When Ga₃NPAs (P3m1, #156) is calculated with GGA-PBE, the unit-cell edge length a is 3.743 Å, the unit-cell parameter c is 9.233 Å, the theoretical density is 4.879 g/cm^3, the ⟨d_NN⟩ is 2.207 Å, the minimum distance from N to its nearest neighbors is 1.974 Å and the distance from N to its farthest first-shell neighbor is 2.224 Å.
We ran SevenNet-l3i5 (machine-learned potential) on M'-TaYO₄ (P2/c, #13) and found that its energy relative to the P4̄m2 phase is -247.2 meV per atom.
When AgLiCs₂Cl₄ (P4mm, #99) is calculated with PET-OMat-S (machine-learned potential), the E_form is -1.71 eV/atom.
When Ni₇Fe₃Mn₂ (Fmmm, #69) (+1% (001) biaxial strain, out-of-plane dimension fixed) is calculated with DFT-LDA, the magnetization M is 1.41 μB per atom.
When InGaScAlO6 (Cm) (+2.4% biaxial strain in the (001) plane) is calculated with BLYP, the hole effective mass (harmonic mean over directions) is 2.857 mₑ, the total energy per atom referenced to zero strain is 11.99 meV per atom and the average in-plane stress (σ_xx + σ_yy)/2 (tensile > 0) is 6.101 GPa.
We ran r²SCAN on low-temperature orthorhombic NiLa₂O₄ and found that its maximum site-projected spin moment is 1.560 Bohr magnetons. In experiments on it, the ordered moment is 1.7 μB (for Ni, roughly, by neutron diffraction).
We ran PET-OMAD-S (machine-learned potential) on TiWTa₄C₆ (P3m1, #156) and found that its elastic modulus C44 is 202.1 GPa.
We ran GGA-PBEsol on SnGeSi₂O₈ (Cmmm, #65) (at a pressure of 10 GPa) and found that its distance from O to its farthest first-shell neighbor is 2.182 Å and its relative volume variation is -3.637 %.
When MnLiF₃ (R3̄, #148) ((112̄0)-plane biaxial strain: -1.5%) is calculated with r²SCAN, the unit-cell parameter c is 13.67 Å, the theoretical density is 3.664 g/cm^3, the ⟨d_NN⟩ is 1.979 Å, the minimum distance from Li to its nearest neighbors is 1.947 Å, the distance from Li to its farthest first-shell neighbor is 2.145 Å and the out-of-plane strain ε_⊥ for the (112̄0) orientation is 1.556 %.
When RuVSi (F4̄3m, #216) is calculated with GGA-PBEsol, the min. optical phonon freq. at Γ (imag. as negative) is 209.2 1/cm.
We ran GGA-PBE on Ga3Al3NAs5 (Pmm2) (-1.6% biaxial strain in the (001) plane) (remark: doubtful) and found that its electron effective mass is 0.07 mₑ.
We ran DFT-LDA on AlGa₂N₃ (P3m1, #156) and found that its elastic modulus C33 is 429.9 GPa and its elastic modulus C44 is 98.63 GPa.
When LiAs (P4/mmm) is calculated with vdW-DF, the volume is 17.7 A^3/atom. Experimentally, LiAs (P21/c) has a volume of 18.01 Å³/atom (diffraction).
We ran vdW-DF2 on CdGa2Bi2 (Cmmm) and found that its N(E) within ~0.2 eV of E_F is 0.526 states/eV per atom.
We ran GW (G0W0 from PBE) on TiSiO₄ (Cmmm, #65) ((001)-plane biaxial strain: +3%) and found that its calculated lowest direct bandgap is 2.893 eV.
We ran HSE on wurtzite GaN (P63mc) (on the lattice of AlN) and found that its calculated electronic band gap is 3.88 eV. In the lab, unstrained GaN (P63mc) shows a band gap of 3.45 eV (298 K, direct).